DFT results

DFT-r2SCAN run on ZrWO4 (space group P-1), (-111) surface finished: surface energy σ = 1.37 J/m2
DFT-r2SCAN run on AgMg2AlS4 (space group I-42m) finished: total magnetic moment per atom = 0.00 μB/atom
r²SCAN+U run on Fe7 O18 Ti5 (space group P1, #1) finished: E_form = -2.44 eV per atom
r²SCAN+rVV10 run on B10 F12 (space group I41/a, #88) finished: volume = 11.8 Å3/atom [measured: volume = 12.87 Å³/atom (diffraction)]
DFT-HSE06 run on praseodymium indate perovskite (remark: 4f levels left out) finished: theoretical Eg^dir = 4.28 eV
DD-r²SCANH with spin-orbit coupling run on Cu1 Ga1 Te4 Zn2 (space group I-4, #82) finished: excess of the smallest direct bandgap over the fundamental bandgap at the DD-r2SCANH level = 0.00 eV
PBEsol+DMFT at 600 K with a fixed double counting, paramagnetic run on Mn2 Nb1 Ni1 P2 (space group Pmc21, #26) finished: DMFT bandgap Eg in the PM phase = 0.0 eV, largest instantaneous local magnetic moment along one axis from DMFT = 3.35 Bohr magnetons, local magnetic moment at long times in dynamical mean-field theory = 3.10 Bohr magnetons
DFT-HSE06 run on Pb3CdSe4 (space group R-3m) finished: theoretical Eg^dir = 0.89 eV
DFT-r2SCAN run on Ca3 Cu4 Ge4 (space group Immm, #71) finished: density = 5.57 g/cc, energy above the convex hull of competing phases = 40 meV atom⁻¹, cohesive energy = 3.82 eV per atom, density of states at the Fermi level = 0.44 per eV per atom
DFT-r2SCAN run on AlRu2O6 (space group P321) finished: shear modulus = 134 GPa, Young's modulus of elasticity = 340 GPa
DFT-HSE06 run on Ga1 Li1 Se4 Zn2 (space group I-42m, #121) finished: theoretical Eg^dir = 2.75 eV
DFT-r2SCAN run on Ca1 Co1 La1 Nb1 O6 (space group Pc, #7) finished: shear modulus = 65 GPa, Young's modulus of elasticity = 171 GPa